Simulation summary

1. AgInS2 (No. 31), (100)-oriented surface, film thickness 10.3 Å: HSE06 computed Eg (direct) 1.812 eV; vs measured: bulk AgInS2 (I-42d): band gap 1.87 eV (300 K)
2. ordered MgSe0.8Te0.2 (No. 119), (100)-oriented surface, film thickness 4.3 Å: HSE12s computed Eg (direct) 3.230 eV